Computed values

formula, symmetry, case, measured, theory, remark, result
hexagonal CrIr3, P63/mmc, uniaxially strained by +1.5% along [0001], -, PBEsol, -, lattice constant a 5.362 Å; lattice constant c 4.331 Å; density 19.36 g/cm³; mean distance to the nearest neighbour 2.651 Å; shortest distance from Cr to its first shell of neighbours 2.652 Å; longest distance from Cr to its first shell of neighbours 2.681 Å
monoclinic ordered Y3Sc0.5In0.5N4, C2/m, -, -, r2SCAN, -, volume 14.0 Å³ per atom
CdZn3SeTe3, Amm2, -, -, r2SCAN, -, density 5.572 g/cm³; mean distance to the nearest neighbour 2.609 Å; lattice constant a 4.320 Å; lattice constant b 8.668 Å; lattice constant c 12.26 Å; mean distance from the Cd site to its 4 nearest neighbours 2.751 Å
orthorhombic LaYAl2O6, Pmma, ordered Pmma structure with 67% unlike-atom pairs, -, MACE-MPA-0 (machine-learned potential), -, highest zone-centre vibration of the computed cell 727.0 cm⁻¹; energy relative to the Imm2 order 8.078 meV/atom
monoclinic Tl2GeBr3Cl2I, Cm, -, -, HSE06, doubtful: it includes the strain energy of another functional's geometry, formation energy -0.78 eV per atom
chalcopyrite silver aluminum diselenide, -, -, volume 23.83 Å³/atom (diffraction), MACE-MPA-0 (machine-learned potential), -, volume 25.4 Å³ per atom
hexagonal CrWB4, P6/mmm, -, -, HSEsol, -, magnetic moment 0.41 μB per atom
NaLiH2S2, Pm, -, -, r2SCAN, -, electron effective mass 0.52 electron masses